Simulation summary

Experiment gives Cl (Cmce) a volume of 27.53 Å³/atom (22 K, diffraction). According to DFT (LDA), Cl (elemental chlorine) (I4/mmm) has an average volume per atom of 20 Å³/atom. At the MS0 level, lanthanum rhodium phosphide (LaRh2P) (Cmmm) shows an average volume per atom of 18 Å³/atom. At the PET-MAD-S 1.6 (machine-learned potential) level, Zn3Sb2 (trizinc diantimonide) (C2/m) (ε_biax = +1.2% in the (010) plane) shows an average volume per atom of 26 Å³/atom. According to DFT (r2SCAN), MgHfPtZn intermetallic (P4_2/mmc) (ε_biax = +3.6% in the (001) plane) has an average volume per atom of 17 Å³/atom. As measured, Ta2PdS6 (C2/m) has a volume of 19.25 Å³/atom (diffraction). According to r2SCAN+D3(BJ), tantalum palladium sulfide (Ta2PdS6) (C2/m) has an average volume per atom of 19 Å³/atom. At the PET-OMat-S (machine-learned potential) level, ScPdSn intermetallic (P-62m) (+2% uniaxial deformation along [0001]) shows an average volume per atom of 20 Å³/atom. According to r2SCAN+D3(BJ), C4H7BrClNS2 (Cc) (at 0.5 GPa) has an average volume per atom of 12 Å³/atom. Measurements on unstrained Ce3Ni2B2N3 (I4/mmm) find a volume of 13.01 Å³/atom (diffraction). At the PET-OMat-S (machine-learned potential) level, Ce3Ni2B2N3 (I4/mmm) (ε_biax = -0.5% in the (001) plane) shows an average volume per atom of 13 Å³/atom. At the DFT (LDA) level, AuC6F5 (Cmcm) shows an average volume per atom of 12 Å³/atom. According to DFT (r2SCAN), lanthanum palladium platinum silicide (La4PdPt3Si4) (P1) (P1 ordering) has an average volume per atom of 22 Å³/atom. At the GAM level, chromium ruthenium zinc nitride (CrRu2ZnN) (P4/mmm) shows an average volume per atom of 13 Å³/atom. At the DFT-PBEsol level, CoPtNi (P3m1) (+1.5% biaxial strain in the (11-20) plane) shows an average volume per atom of 13 Å³/atom. According to DFT-PBEsol, ScTiRh2 (P4/mmm) has an average volume per atom of 15 Å³/atom. At the DFT (r2SCAN) level, zinc aluminum tin nitride (ZnAl2SnN4) (Pm) (ε_biax = -1% in the (001) plane) shows an average volume per atom of 12 Å³/atom. According to DFT-PBEsol, Y2Ta2Rh3 intermetallic (R-3m) has an average volume per atom of 20 Å³/atom. According to DFT (r2SCAN), thallium zinc fluoride (Tl2ZnF4) (I4/mmm) (ε_biax = +1% in the (001) plane) has an average volume per atom of 17 Å³/atom.